Mn3Co6Ga2Sn [P-3m1, No. 164] by DFT-PBEsol (remark: doubtful: the average over energy may be far from the value at the Fermi level itself, and can even change the other way) -> spin polarisation near the Fermi level 55.42 %
MoTaS4 [P-6m2] by DFT (LDA) -> elastic stiffness c33 77.75 GPa, elastic stiffness c44 16.94 GPa, Hill-averaged Poisson ratio 0.247
ordered W0.5Mo0.5N [P3m1, No. 156], under biaxial strain of +3% in the (10-10) plane, other dimensions fixed by DFT (LDA) -> calculated E_gap 0.00 eV
phenacite-type Ge3N4, ε_biax = +1% in the (0001) plane by WC -> calculated E_gap 1.54 eV
Fe2Co2Ni [I4mm, No. 107], shear strain of +1.2% between the [110] and [001] directions by DFT-PBEsol -> avg. NN distance rNN 2.386 Å, shortest Fe–neighbor distance in the first coordination shell 2.391 Å, longest Fe bond length in the first coordination shell 2.808 Å
ordered Mg0.5Zn0.5O [Cm, No. 8], ε_[001] = +4.5%, uniaxial by PW91 -> harmonic mean of the directional hole effective masses 0.846 m0
MnFe2PtNi12 [R-3m] by DFT-PBE -> electronic density of states near the Fermi level (within about 0.4 eV) 1.047 states/eV per atom, spin polarisation near the Fermi level -42.64 %, maximum local spin moment 3.026 μ_B
γ-Ni2SiO4, FM by B3LYP -> maximum local spin moment 1.685 μ_B [observed: Ni2SiO4 (Pnma): ordered moment 2.08 μB (for Ni, 2 K, neutron powder diffraction)]
Ti3C2Si [P63/mmc, No. 194], +1% uniaxial deformation along [1-100], cell otherwise fixed by PET-OMat-S (machine-learned potential) -> energy relative to the unstrained structure 1.248 meV per atom, stress along the uniaxial loading direction (positive for tension) 3.252 GPa
Ba2CaTi3O9 [Cmmm], +2.4% shear strain between [001] and [100] by HSE06+D3(BJ)-ATM -> calculated E_gap 3.24 eV
MgCu3S2Se2 [P3m1, No. 156] by DFT-PBEsol -> electronic density of states near the Fermi level (within about 0.2 eV) 0.600 states/eV per atom, Voigt–Reuss–Hill shear modulus 14.93 GPa, aggregate Young's modulus Y (VRH) 42.04 GPa, elastic stiffness c11 96.57 GPa, elastic stiffness c12 70.04 GPa, elastic stiffness c13 56.84 GPa
HfZrSe4 [P-3m1], +1% biaxial strain in the (0001) plane by PBE+D3(BJ) (remark: without LO-TO splitting) -> ω_max(Γ) 252 cm^-1
Ga3PAsSb [Imm2, No. 44] by DFT-PBEsol -> longest Sb bond length in the first coordination shell 2.590 Å
MoTe2, sheet, +1% biaxial strain in its plane by DFT-r2SCAN -> conduction band minimum below the vacuum level 4.07 eV
IrRhCu6 [P-6m2, No. 187], ε_biax = +0.8% in the (0001) plane by PET-OMat-S (machine-learned potential) -> mean atomic volume 12.7 Å^3/atom
Na2CrGe3O9 [P1, No. 1] by PBE+U -> mean atomic volume 13.1 Å^3/atom